* Zn2Sc (space group No. 194): r2SCAN lattice parameter a 5.219 Å, lattice constant c 8.400 Å; vs expt.: a = 5.251, c = 8.477 Å (single crystal, single-crystal diffraction)